Compound, Space group, System, experiment, Method, Remark, Work function Φ [eV]
ordered Hf0.5Ti0.5SeTe, Cm, "2D sheet, 1 layer", -, DFT (LDA), -, 5.27
Mg2Zn3Al2, C2/m, "(110) surface, 11.1 Å film", -, DFT-PBEsol, -, 3.66
ZnGa4Al5, P2/m, "(1 1 0) slab, 4.1 Å film", -, HSEsol, doubtful, 4.22
Ti2NbCN2, I4mm, "(110) surface, 10.7 Å film", -, DFT-r2SCAN, -, 3.08
PdNi4Cu4, I4/mmm, "(0 0 1) slab, 7.1 Å film", -, DFT-HSE06, -, 4.21
PtAl3, Pnma, "(100) surface, 6.8 Å film", -, DFT-r2SCAN, -, 4.09
YAu3Ga2, C2/m, "(1 1 0) slab, 8.5 Å film", -, r2SCAN+SOC, -, 3.98
Ni2MoGe3, Pmc21, "(1 1 0) slab, 9.8 Å film", -, DFT-HSE06, -, 4.65
V, Im-3m, "(0 0 1) slab, 10.4 Å film", V (Im-3m): work function 4.3 eV, r2SCAN+rVV10, "doubtful: a missing or small moment may come from starting with too little spin, or none", 3.92
Sr2NiGe2, C2/m, "(0 1 0) slab, 8.6 Å film", -, r2SCAN+SOC, -, 3.10
Y2Au2Pb, -, "(100)-oriented film, about 8 Å thick, with Cu for the outermost Au", -, DFT-HSE06, doubtful: this k-mesh is coarse for a metal, 3.43
Pt3Cu4, C2/m, "(1 0 0) slab, 10.4 Å film", -, DFT-r2SCAN, -, 4.81
Ni2SeTe2, P-1, "(0 0 1) slab, 9.9 Å film", -, DFT-r2SCAN, -, 4.78
Co6Pd, I4/mmm, "(1 0 0) slab, 6.3 Å film", -, DFT-PBEsol, -, 4.53
Sr2Ca, I4/mmm, "(1 1 0) slab, 14.5 Å film", -, HSE12, -, 2.62
Ca3Zn2Si4, C2/m, "(0 1 0) slab, 6.1 Å film", -, HSE12s, doubtful: the cell's symmetry or starting geometry may have kept it from a lower structure, 3.77
CaLa2Te3, -, "(10-10)-oriented film, about 12 Å thick ({211} on the underlying cubic axes), with Lu for the outermost La", -, MS1, -, 3.64
YIrGa, Pnma, "(0 0 1) slab, 3.8 Å film", -, HSE03, -, 2.71
Nb2Se, P4/nmm, "2D sheet, 2 layers", -, DFT (LDA), -, 4.23
PtCu2Al, F-43m, "(1 1 0) slab, 8.4 Å film", -, SOGGA, -, 4.88
YZrAs, -, "(100)-oriented film, about 8 Å thick (on the ordered crystal's own axes)", -, MS0, -, 3.58
Sc4RuAg3, P4/mmm, "(1 1 0) slab, 9.2 Å film", -, DFT-r2SCAN, -, 3.67
Ta2NbMo5, I4/mmm, "(100) surface, 9.0 Å film", -, DFT-r2SCAN, -, 4.53
MgY2Sc, P4mm, "(1 1 0) slab, 7.4 Å film", -, DFT-HSE06, -, 2.97
ZrTa2C3, C2/c, "(0 1 0) slab, 14.3 Å film", -, DFT-PBEsol, -, 3.45
SrMgPd, -, "(100)-oriented film, about 8 Å thick, with Au for the outermost Pd", -, HISS, -, 3.59
Ti2Pt3Zn2, R-3m, "(0001) slab, 13.2 Å film", -, DFT (LDA), -, 4.74
SnSi3C, R3m, "(11-20) slab, 5.5 Å film", -, DFT-PBEsol, -, 4.49
Ta3Ru4Al, P4/mmm, "(110) surface, 6.5 Å film", -, DFT-HSE06, -, 4.73
Fe8Pt, I4/mmm, "(1 0 0) slab, 12.8 Å film", -, DFT-HSE06, -, 3.81
La2Sc3, R-3m, "(11-20) slab, 6.8 Å film", -, DFT-HSE06, -, 2.98
Zr3GeO, Cmcm, "(1 0 0) slab, 5.3 Å film", -, EV93, -, 2.87